Calculated properties

OFR2 gives CaIrGe2 (R-3m) an average volume per atom of 19.1 Å³/atom.
LDA gives Zn3S2Te (I-4m2) (+3.6% biaxial strain in the (001) plane) an average volume per atom of 21.5 Å³/atom.
r2SCAN+SOC predicts that CaCdCu4O6 (Pmm2) (-1.5% equibiaxial strain in (100)) has an average volume per atom of 11.7 Å³/atom.
HSE03 gives InAl2P3 (Immm) an average volume per atom of 17.6 Å³/atom.
HSE06 predicts that IrAgCu2 (P4/mmm) (at a pressure of 2.5 GPa) has an average volume per atom of 13.7 Å³/atom.
Measurements on TaV2 (Fd-3m) find a volume of 15.29 Å³/atom (diffraction). HSE06 predicts that TaV2 Laves phase (Fd-3m) has an average volume per atom of 14.7 Å³/atom.
Experiment gives HfSiO4 (I41/amd) a volume of 10.73 Å³/atom (diffraction). PBEsol predicts that reidite-type HfSiO4 has an average volume per atom of 9.7 Å³/atom.
PET-OMat-S (machine-learned potential) predicts that Au3Ag2In (P-6m2) has an average volume per atom of 18.9 Å³/atom.
HSE06 predicts that Hg3ZnSe3Te (Pm) has an average volume per atom of 29.3 Å³/atom.
r2SCAN predicts that In3Sn (I4/mmm) has an average volume per atom of 26.6 Å³/atom.
Measurements on unstrained Nb (Im-3m) find a volume of 18.56 Å³/atom (diffraction). r2SCAN+rVV10 predicts that omega-Nb (+1.5% strain applied along the [1-100] axis) has an average volume per atom of 18.7 Å³/atom.
PBEsol predicts that ScMoN3 (Ama2) has an average volume per atom of 12.8 Å³/atom.
PBEsol predicts that wurtz-stannite Ag2CdSiS4 (+1.6% equibiaxial strain in (010)) has an average volume per atom of 21.8 Å³/atom.
LDA gives LaZn2AlGe (Imm2) an average volume per atom of 18.6 Å³/atom.
PET-OMAD-S (machine-learned potential) gives SrPtCu (P-6m2) an average volume per atom of 21.7 Å³/atom.
PBEsol gives MoNi2 (Cmcm) an average volume per atom of 11.9 Å³/atom.